DFT results

Crystal; Space group; Method; Result; experiment
beryllonite (sodium beryllium phosphate); -; B3LYP; "lattice constant a 8.200 Å; lattice constant b 7.868 Å; c-axis length 16.470 Å; angle β between lattice vectors a and c 119.77 degrees"; -
Li2Pt3B; P4_332; r2SCAN0; lattice constant a 6.755 Å; a = 6.755 Å